First-principles data

rev-vdW-DF2 gives CuSn7O8 (Cm) a formation energy per atom of -1.19 eV/atom.
LDA gives In3P2As (P3m1) (+2% biaxial strain parallel to (0001)) a lattice strain Δd/d0 of the (0001) planes of -1.093 %.
PBE gives a free-standing 2D crystal of NbSe2 (cell parameters taken from MoSe2) a work function φ of 5.37 eV.
PBE gives Pb2SSe (R-3m) (+3% biaxial strain parallel to (0001)) an atomic volume of 29.3 A^3/atom.
PBEsol predicts that Ni3CoSi4 (Pm) (remark: doubtful) has a b of 3.241 Å.
In the lab, MgSiO3 (Pbca) shows an electronic permittivity of 2.69 (along b, 60 K, polarised infrared reflectance). In the lab, MgSiO3 (amorphous) shows a refractive index of 1.5802 (at 589 nm, glass). PBEsol gives MgSiO3 (Imm2) (Imm2 before geometry optimization) a minimum optical phonon frequency ω_min at the Γ point (imaginary modes negative) of 175.3 1/cm, a ⟨ε∞⟩ of 3.343 and a long-wavelength refractive index n∞ averaged over polarisation directions of 1.828.
PBEsol gives a free-standing 2D crystal of ReMoS4 (strained -3% along both in-plane axes) a N(E) within ~0.2 eV of EF of 0.438 states/eV per atom, a strain energy of 21.04 meV atom⁻¹ and a mean in-plane stress (σxx + σyy)/2 (negative in compression) of -4.409 N/m.
r2SCAN0 predicts that NbTaLi2O6 (C2/m) has a calculated Eg of 6.26 eV.
PBEsol predicts that cubic perovskite BaMoO3 (Pm-3m) (at 6 GPa) has a minimum optical phonon frequency ω_min at the Γ point (imaginary modes negative) of 147.9 1/cm.
PBE predicts that LuBr2 (Fm-3m) has a formation energy per atom of -1.49 eV/atom.
PBEsol gives BiK2CPO7 (P2_1/m) a shortest C–X distance (X in the first shell) of 1.249 Å and a maximum first-shell C–neighbour separation r_max of 1.324 Å.
PBEsol gives In3Ga2P5 (R3m) (-4.5% biaxial strain in the (0001) plane, other dimensions held) a calculated Eg of 0.88 eV.